formula	space group	case	functional	remark	result	measured
ordered CdS0.75Se0.25	Pm	-	GGA-PBEsol	-	a-axis lattice constant 6.797 Å; lattice parameter b 4.173 Å; lattice constant c 7.229 Å; mass density 5.060 g cm⁻³; mean nearest-neighbor separation 2.537 Å; interaxial angle β in the conventional cell 90.03 °	-
Mn2OTe	P-6m2	-	GGA-PBEsol	doubtful: it includes the strain energy of another functional's geometry	formation enthalpy -0.23 eV/atom	-
BaAl2ZrO6	P21/m	on the lattice of BaAl2TiO6	HSE03	-	calculated direct band gap 4.040 eV	-
bismuth telluride	R-3m	-	LDA	-	V/N 33.2 Å³ per atom	volume = 33.87 Å³/atom (diffraction)
wurtzite MgTe	P63mc	-1.2% biaxial strain in the (0001) plane	r2SCAN+D3(BJ)	-	energy difference ΔE with respect to the unstrained lattice 2.106 meV/atom; direction-averaged in-plane stress σip (positive for tension) -0.837 GPa	-
TaNb4VN6	P4/mmm	-	WC	-	calculated electronic band gap 0.00 eV	-
cubic barium titanate	-	(001) in-plane biaxial strain of -0.8%	PET-OMat-S (machine-learned potential)	-	V/N 13.0 Å³ per atom	unstrained BaTiO3 (Pm-3m): volume = 12.86 Å³/atom (diffraction)
beryllium chromite	Pnma	-	r²SCAN	-	largest on-site spin moment 2.970 Bohr magnetons	ordered moment = 2.75 μB (for Cr, 4.2 K, Cr II site)